Computed values

## Mg2ZnO3 [I4/mmm], +0.75% biaxial strain in the (001) plane
HSE06@PBE results
computed smallest direct gap: 5.013 eV

## LiI (lithium iodide) [Fm-3m, no. 225], +1.5% biaxial (001) strain at constant perpendicular cell length
PBE+D3 results
hole mass (harmonic mean over directions): 0.863 m_e
energy relative to the unstrained cell: 1.939 meV/atom
mean in-plane stress, positive in tension: 0.748 GPa

## Al (aluminium), under 3 GPa
DFT-LDA results
density of states within about 0.2 eV of the Fermi level: 0.384 states/eV per atom
mean Fermi velocity: 14.93 10⁵ m/s

## ordered AlP0.5As0.5 [R3m, no. 160]
PET-OMAD-S (machine-learned potential) results
shear modulus (Hill average): 38.70 GPa
Young's modulus (Hill average): 99.20 GPa
elastic constant C11: 136.1 GPa
elastic constant C12: 50.92 GPa
elastic constant C13: 41.28 GPa
elastic constant C33: 142.4 GPa

## GaBAsSb [R3m, no. 160], +2.4% biaxial (0001) strain at constant perpendicular cell length
DFT-LDA results
energy relative to the unstrained cell: 14.74 meV/atom
mean in-plane stress, positive in tension: 4.700 GPa

## beta-tin elemental silicon
WC results
density of states within about 0.2 eV of the Fermi level: 0.354 states/eV per atom
mean Fermi velocity: 12.54 10⁵ m/s

## Ga2AlP2As [I-4m2, no. 119]
DFT-LDA results
formation energy: -0.5 eV/atom

## TiNb2C [P63/mmc]
GGA-PBEsol results
lattice constant a: 3.064 Å
lattice constant c: 14.50 Å
density: 6.919 g/cm³
mean distance to the nearest neighbour: 2.368 Å

## MgScB4 [Pmmm, no. 47]
GGA-PBEsol results
density of states within about 0.4 eV of the Fermi level: 0.205 states/eV per atom
shear modulus (Hill average): 165.7 GPa
Young's modulus (Hill average): 379.0 GPa
highest zone-centre vibration of the computed cell: 804.8 cm⁻¹
energy of mixing from MgB2 and ScB2 in the P6/mmm structure: -3.783 meV/atom
Poisson's ratio (Hill average): 0.143

## marcasite-type FeSe2 [Pnnm]
GGA-PBEsol results
lattice constant a: 4.725 Å
lattice constant b: 5.694 Å
lattice constant c: 3.549 Å
density: 7.436 g/cm³
mean distance to the nearest neighbour: 2.330 Å
shortest distance from Fe to its first shell of neighbours: 2.330 Å
lab value: a = 4.8, b = 5.782, c = 3.583 Å (diffraction, on the paper's own axes), density 7.134 g/cm³ (ferroselite, 298 K, X-ray cell volume)

## CaAl2Si2-type BaMg2As2 [P-3m1]
DFT-LDA results
volume: 26 Å³/atom

## InP (indium monophosphide), under 3 GPa
HSE06@PBE results
computed smallest direct gap: 1.587 eV
lab value: InP (F-43m) at ambient pressure: band gap 1.34 eV (298 K)